Calculations on Mg2AsTe2 (P6_3/mmc, hexagonal) (at 3 GPa) with TPSS yield a density of states within about 0.2 eV of the Fermi level of 0.692 states/eV per atom.
Calculations on rhombohedral Ni3Se2 (R32) (-1.5% biaxial strain in the (0001) plane) with LDA yield a volume of 14 Å³ per atom. Experiment gives unstrained Ni3Se2 (R32) a volume of 15.22 Å³/atom (diffraction).
With r2SCAN+rVV10, we obtain for RuCoNiSi6 (P3m1, trigonal) (-1.5% biaxial strain in the (0001) plane) a calculated band gap of 0.0 eV.
With MACE-MPA-0 (machine-learned potential), we obtain for Mg3Cd4HgS8 (Pm, monoclinic) a bulk modulus of 51 GPa.
With PBEsol, we obtain for ScGa3O6 (Cm, monoclinic) a mean electron mass of 0.28 electron masses.
With GLLB-SC, we obtain for a sheet of W2MoS6 a hole mass (harmonic mean over directions) of 0.451 m_e.
With HSE06@PBE, we obtain for GaAlN2 (P4/mmm, tetragonal) (-2% uniaxial strain along [001]) a calculated smallest direct gap of 3.035 eV.
Calculations on RuPdZn2 (Pmm2) (+1% biaxial strain in the (010) plane) with LDA yield a volume of 14 Å³ per atom.